DFT results

rev-vdW-DF2 gives FeNiSSe (Pmm2) a lattice constant a of 3.674 Å, a lattice constant b of 3.688 Å, a lattice constant c of 5.089 Å, a density of 5.432 g/cm³, a mean distance to the nearest neighbour of 2.242 Å and a shortest distance from Fe to its first shell of neighbours of 2.206 Å.
PBEsol predicts that SiGe (P3m1) (+3% biaxial strain in the (0001) plane) has a lattice constant a of 4.040 Å, a lattice constant c of 12.71 Å, a density of 3.723 g/cm³, a mean distance to the nearest neighbour of 2.410 Å, a shortest distance from Si to its first shell of neighbours of 2.352 Å and a longest distance from Si to its first shell of neighbours of 2.452 Å.
PBEsol gives MoAl12 (Im-3) (uniaxial [111] strain of -3%) a lattice constant a of 7.506 Å, a density of 3.300 g/cm³, a mean distance to the nearest neighbour of 2.706 Å, a shortest distance from Al to its first shell of neighbours of 2.685 Å, a longest distance from Al to its first shell of neighbours of 2.926 Å and a mean transverse strain of 0.875 %. In experiments on unstrained MoAl12 (Im-3), a = 7.573 Å (powder diffraction) and the density is 3.28 g/cm³ (pycnometric).
PBEsol predicts that Ni4Ag5Sn3 (P3m1) (at 4.5 GPa) has a lattice constant a of 4.382 Å, a lattice constant c of 10.90 Å, a density of 10.36 g/cm³, a mean distance to the nearest neighbour of 2.596 Å, a shortest distance from Ag to its first shell of neighbours of 2.572 Å and a longest distance from Ag to its first shell of neighbours of 3.416 Å.
r2SCAN gives Ga3AsSb2 (P3m1) ((0001)-plane biaxial strain: +3%) a lattice constant a of 4.361 Å, a lattice constant c of 10.23 Å, a density of 5.198 g/cm³, a mean distance to the nearest neighbour of 2.584 Å, a shortest distance from As to its first shell of neighbours of 2.462 Å and a longest distance from As to its first shell of neighbours of 2.615 Å.
PBEsol predicts that AuAg3In2 (P-6m2) (at p = 2 GPa) has a lattice constant a of 4.702 Å, a lattice constant c of 5.696 Å, a density of 11.43 g/cm³, a mean distance to the nearest neighbour of 2.749 Å, a shortest distance from In to its first shell of neighbours of 2.714 Å and a longest distance from In to its first shell of neighbours of 3.072 Å.
PBE predicts that HfV2O6 (C222) (-3% biaxial strain in the (100) plane) has a lattice constant a of 5.880 Å, a lattice constant b of 9.978 Å, a lattice constant c of 6.219 Å, a density of 3.426 g/cm³, a mean distance to the nearest neighbour of 1.793 Å and a shortest distance from O to its first shell of neighbours of 1.773 Å.
PBEsol gives In4As3Sb (Amm2) a lattice constant a of 4.384 Å, a lattice constant b of 8.777 Å, a lattice constant c of 12.40 Å, a density of 5.609 g/cm³, a mean distance to the nearest neighbour of 2.660 Å and a shortest distance from As to its first shell of neighbours of 2.629 Å.
LDA gives WMo3N4 (P-3m1) a lattice constant a of 2.822 Å, a lattice constant c of 11.30 Å, a density of 11.25 g/cm³ and a mean distance to the nearest neighbour of 2.142 Å.
PBE predicts that HZO (C2/m) ((010)-plane biaxial strain: -1%) has a lattice constant a of 11.84 Å, a lattice constant b of 3.639 Å, a lattice constant c of 6.183 Å, a density of 8.452 g/cm³, a mean distance to the nearest neighbour of 2.187 Å and a shortest distance from Hf to its first shell of neighbours of 2.185 Å.
PBEsol predicts that GaB3N2As2 (R3m) has a lattice constant a of 3.168 Å, a lattice constant c of 30.90 Å, a density of 5.192 g/cm³ and a mean distance to the nearest neighbour of 1.849 Å.
PBE predicts that V2CoBC (Pnnm) has a lattice constant a of 6.960 Å, a lattice constant b of 8.745 Å and a lattice constant c of 3.017 Å.